DFT results

zinc-blende ZnS in F4̄3m, #216 (+3% uniaxial strain parallel to [110]) was studied in DFT-LDA, where its volume equals 18.7 Å³/atom. In the lab, unstrained ZnS (F-43m) shows a volume of 19.09 Å³/atom (diffraction).

VNbCSn in P6̄m2, #187 was studied in GGA-PBEsol, where its volume equals 14.3 Å³/atom.

AlB₂ in P6/mmm, #191 (-1% uniaxial strain parallel to [0001]) was studied in HISS, where its volume equals 8.2 Å³/atom.

Cs₃La₃S₃Te₂Se in Cm, #8 was studied in HSE, where its volume equals 36.7 Å³/atom.

Mg4AuAl in I422 was studied in r²SCAN, where its volume equals 20.2 Å³/atom.

ZnGeO₃ in Amm2, #38 (+2% uniaxial strain parallel to [010]) was studied in DFT-LDA, where its volume equals 13.8 Å³/atom.

Within HSE, LaPtNiGa in R3m, #160 is found to have a volume of 19.7 Å³/atom.

Within GGA-PBEsol, MgGa2O4 in R3m is found to have a volume of 10.3 Å³/atom.

Sc₃RhNi₂ in P4/mmm, #123 was studied in HSE12s, where its volume equals 16.0 Å³/atom.

TiSi₃O₈ in Pmmm, #47 was studied in PET-OMat-S (machine-learned potential), where its volume equals 8.7 Å³/atom.

Within PET-OMat-S (machine-learned potential), layered LiRhO₂ is found to have a volume of 9.7 Å³/atom.

Within PET-OMAD-S (machine-learned potential), NbSi₃C₄ in R3m, #160 is found to have a volume of 11.2 Å³/atom.

Within DFT-LDA, BaSrO4 in Cmmm (-0.5% biaxial strain in the (100) plane) is found to have a volume of 14.2 Å³/atom.

In5AlP4As2 in P3m1 was studied in PET-MAD-S 1.6 (machine-learned potential), where its volume equals 25.7 Å³/atom.

InZn in C2/m was studied in HSE, where its volume equals 21.2 Å³/atom.

Cs₂TiF₆ in P3̄m1, #164 was studied in revPBE0+SOC, where its volume equals 21.1 Å³/atom. Experiment gives it a volume of 18.59 Å³/atom (295 K, diffraction).